Calculated properties

formula, space group, case, method, mean atomic volume [Å³ per atom], measured
Ba2 F2 Ni1 O2, I4/mmm, -, DFT (PBEsol), 16.2, -
ordered Cu2Cd0.5Hg0.5SnTe4, Amm2, -, r2SCAN meta-GGA, 30.3, -
ruthenium trioxide (RuO3), R-3c, -, MACE-MPA-0 (machine-learned potential), 11.2, -
Co3 V1, P6_3/mmc, +3% (0001) biaxial strain, PET-OMat-S (machine-learned potential), 11.4, unstrained Co3 V1 (P6/mmm): volume = 11.21 Å³/atom (diffraction)